{"formula": "otavite (CdCO3)", "xc": "DFT-PBE", "harmonic mean of the directional hole effective masses [mₑ]": 1.802}
{"formula": "L10 NiFe", "sg": "P4/mmm", "experiment": "NiFe (alloy, Fm-3m): saturation moment per atom = 1.64 μB (magnetic induction)", "xc": "DFT-PBEsol", "net magnetic moment μ [μ_B/atom]": 1.6}